DFT results

DFT-PBEsol predicts that BeTe (F-43m) has an atomic volume of 22.1 Å³/atom.

r2SCAN+rVV10 gives Co3Ge (I4/mmm) an atomic volume of 11.1 Å³/atom.

DFT-HSE06 predicts that InBiO<sub>4</sub> (C2/c) has an atomic volume of 12.5 Å³/atom.

HSE12 gives TiIrRhAl (I-4m2) an atomic volume of 13.9 Å³/atom.

DFT-r2SCAN predicts that MgZnS2 (R3m) has an atomic volume of 21.1 Å³/atom.

BEEF-vdW gives Ga3AlPBi2As (Pmm2) an atomic volume of 27.9 Å³/atom.

DFT-r2SCAN gives NaLi<sub>2</sub>As (R3m) an atomic volume of 20.7 Å³/atom.

Experiment gives PbTiO3 (P4mm) a volume of 12.67 Å³/atom (158 K, diffraction). DFT-HSE06 predicts that PbTiO<sub>3</sub> (lead titanium oxide) (R3m) has an atomic volume of 12.5 Å³/atom.

PET-OMAD-S (machine-learned potential) predicts that VRu<sub>2</sub>Si (P4/mmm) has an atomic volume of 12.6 Å³/atom.

In the lab, K2PtS2 (Immm) shows a volume of 23.82 Å³/atom (diffraction). DFT-PBEsol gives K<sub>2</sub>PtS<sub>2</sub> (Cmc2<sub>1</sub>) an atomic volume of 24.3 Å³/atom.

Experiment gives unstrained SiO2 (C2221) a volume of 15.08 Å³/atom (diffraction). DFT-PBEsol gives orthorhombic tridymite (silicon dioxide) (C222<sub>1</sub>) (-1% uniaxial strain along [001]) an atomic volume of 15.1 Å³/atom.

When unstrained BaAu2O4 (I41/a) is measured, the volume is 15.14 Å³/atom (diffraction). r2SCAN+D3(BJ)-ATM predicts that BaAu<sub>2</sub>O<sub>4</sub> (I4<sub>1</sub>/a) (+2.4% uniaxial strain along [001]) has an atomic volume of 15.3 Å³/atom.

PET-MAD-S 1.6 (machine-learned potential) predicts that GaAl<sub>2</sub>N<sub>3</sub> (Immm) (-1.6% uniaxial strain along [010]) has an atomic volume of 8.6 Å³/atom.

SCAN predicts that CaPtSi (P4/nmm) has an atomic volume of 20.1 Å³/atom.

DFT-r2SCAN gives NiAl<sub>4</sub>Ga (P4/mmm) an atomic volume of 16.4 Å³/atom.

DFT (LDA) gives Mg<sub>2</sub>PdAg (P4/mmm) an atomic volume of 15.9 Å³/atom.

GFN1-xTB (tight binding) gives GeSi<sub>2</sub> (I-4m2) (+2.4% uniaxial strain along [001]) an atomic volume of 22.9 Å³/atom.

DFT-HSE06 predicts that In<sub>2</sub>Al<sub>3</sub>AsP<sub>4</sub> (R3m) has an atomic volume of 23.0 Å³/atom.

PBEsol+D3(BJ) predicts that Cs<sub>2</sub>KRbS<sub>2</sub> (P-4m2) has an atomic volume of 37.4 Å³/atom.

PET-MAD-S 1.6 (machine-learned potential) predicts that double perovskite NaLa<sub>2</sub>TaO<sub>6</sub> (+2% uniaxial strain along [100]) has an atomic volume of 13.9 Å³/atom.

r2SCAN+SOC predicts that Sn<sub>5</sub>Ge<sub>4</sub>Si (Imm2) (at 4 GPa) has an atomic volume of 26.6 Å³/atom.

DFT-HSE06 predicts that Ni<sub>2</sub>Bi (Fd-3m) has an atomic volume of 15.5 Å³/atom.

DFT-PBEsol gives HfTi<sub>3</sub>N<sub>2</sub> (Imma) an atomic volume of 12.8 Å³/atom.

SOGGA11 predicts that EuScZn4 (Pmmm) has an atomic volume of 21.3 Å³/atom.

DFT-PBEsol gives Li<sub>2</sub>CaMgCl<sub>6</sub> (R3) an atomic volume of 21.1 Å³/atom.

DFT-PBEsol gives ZnGa<sub>2</sub>GeN<sub>4</sub> (Pmm2) an atomic volume of 11.4 Å³/atom.

DFT-r2SCAN predicts that Ba<sub>4</sub>Bi<sub>3</sub>SbO<sub>10</sub> (P1) has an atomic volume of 18.7 Å³/atom.

DFT-r2SCAN predicts that ScPtAu (I4mm) has an atomic volume of 17.7 Å³/atom.

DFT-HSE06 predicts that NaLi<sub>2</sub>YP<sub>2</sub> (P-3m1) has an atomic volume of 17.5 Å³/atom.

DFT-PBEsol gives CaLaPdZn2 (Imm2) an atomic volume of 21.7 Å³/atom.

As measured, CdSe (P63mc) has a volume of 28.05 Å³/atom (diffraction). DFT-PBEsol gives CdSe (cadmium(II) selenide) (R3m) an atomic volume of 28.1 Å³/atom.

GFN1-xTB (tight binding) predicts that Ge<sub>5</sub>Si (P3m1) (-0.8% uniaxial strain along [0001]) has an atomic volume of 23.9 Å³/atom.